Within r2SCAN+rVV10, CoSiTi (#129) is found to have a volume of 13.1 Å^3/atom.
Within DFT-HSE06, BaCo2Si2 (I4/mmm) (remark: doubtful: it includes the strain energy of another functional's geometry) is found to have a ΔH<sub>f</sub> of -0.27 eV atom⁻¹.
Within HISS, S<sub>3</sub>SeSn<sub>2</sub> (#46) (-3% biaxial strain in (001), no Poisson relaxation) is found to have a calculated E<sub>g</sub> of 1.59 eV.
Within DFT-PBEsol, F<sub>6</sub>HfSr (#225) (R-3 starting geometry) (remark: without LO-TO splitting) is found to have a top zone-centre optical mode of 620 cm-1.
Within DFT-r2SCAN, GaN<sub>4</sub>Sc<sub>2</sub>Y (#160) is found to have a D<sub>calc</sub> of 5.420 g/cc, a ⟨d<sub>NN</sub>⟩ of 2.245 Å, an a-axis lattice constant of 3.227 Å, a cell length c of 31.04 Å and a mean bond length between the Y site and its 6 nearest neighbours of 2.355 Å.
Zr2CN (Pmma) was studied in DFT-HSE06 (remark: doubtful: it includes the strain energy of another functional's geometry), where its ΔH<sub>f</sub> equals -1.30 eV atom⁻¹.
SrNa2SiTe4 (I-42m) was studied in DFT-PBEsol, where its conduction-band effective mass equals 0.36 m₀.
F<sub>6</sub>NiSr (#166) ((11-20) in-plane biaxial strain of -4.5%) was studied in MACE-MPA-0+D3(BJ) (machine-learned potential), where its volume equals 12.2 Å^3/atom. In experiments on unstrained F6NiSr (R-3m), the volume is 12.02 Å³/atom (diffraction).
AlMoTi<sub>2</sub> (#225) was studied in DFT-r2SCAN, where its D<sub>calc</sub> equals 5.715 g/cc, its ⟨d<sub>NN</sub>⟩ equals 2.743 Å, its a-axis lattice constant equals 6.334 Å and its mean bond length between the Ti site and its 8 nearest neighbours equals 2.743 Å.
AlGa<sub>4</sub>N<sub>2</sub>P<sub>2</sub>Sb (#44) was studied in WC (remark: doubtful: it includes the strain energy of another functional's geometry), where its E<sub>mix</sub> (ref. Ga<sub>4</sub>AlP<sub>4</sub>Sb and Ga<sub>4</sub>AlN<sub>4</sub>Sb, both Imm2) equals 50.27 meV atom⁻¹.
Within DFT-PBEsol, 10H-SiC (P3m1) (+1% uniaxial strain along [0001], other dimensions held) is found to have a lowest ω<sub>opt</sub>(Γ) (< 0 if imaginary) of 89.08 cm-1, a mean electronic dielectric constant ε<sub>∞</sub> of 7.218, a long-wavelength refractive index n<sub>∞</sub> averaged over polarisation directions of 2.687 and an optical birefringence (extraordinary minus ordinary) of 0.065. As measured, unstrained SiC (moissanite, P63mc) has a size of the birefringence of 0.043 (synthetic). As measured, unstrained SiC (phase not stated) has an electronic permittivity of 6.7 (table mostly at 300 K). As measured, unstrained SiC (wurtzite, P63mc) has a refractive index of 2.654.
Within DFT-r2SCAN, CdB2PbO6 (R-3) (remark: without LO-TO splitting) is found to have a top zone-centre optical mode of 1223 cm-1.
AsCaS<sub>3</sub> (#148) was studied in SCAN, where its conduction-band effective mass equals 0.79 m₀.
Within DFT-r2SCAN, PbSi<sub>2</sub> (#10) is found to have an average DOS within approximately ±0.4 eV of the Fermi level of 0.140 states/eV per atom.
Within DFT-PBEsol, As<sub>2</sub>PtTi<sub>6</sub> (#189) is found to have a lowest ω<sub>opt</sub>(Γ) (< 0 if imaginary) of 111.9 cm-1, a ρ<sub>ab</sub> (phonon-limited, 300 K) of 97.83 μΩ-cm, a phonon-induced electrical resistivity in the c direction at 300 K of 25.57 μΩ-cm, an EPC constant λ of 0.434 and an electron MFP at 300 K of 3.110 nm.
Within DFT-PBEsol, C<sub>6</sub>Nb<sub>5</sub>Zr (#123) is found to have a lowest ω<sub>opt</sub>(Γ) (< 0 if imaginary) of 111.1 cm-1, a ρ<sub>ab</sub> (phonon-limited, 300 K) of 23.56 μΩ-cm, a phonon-induced electrical resistivity in the c direction at 300 K of 20.29 μΩ-cm, an EPC constant λ of 0.784 and an electron MFP at 300 K of 3.981 nm.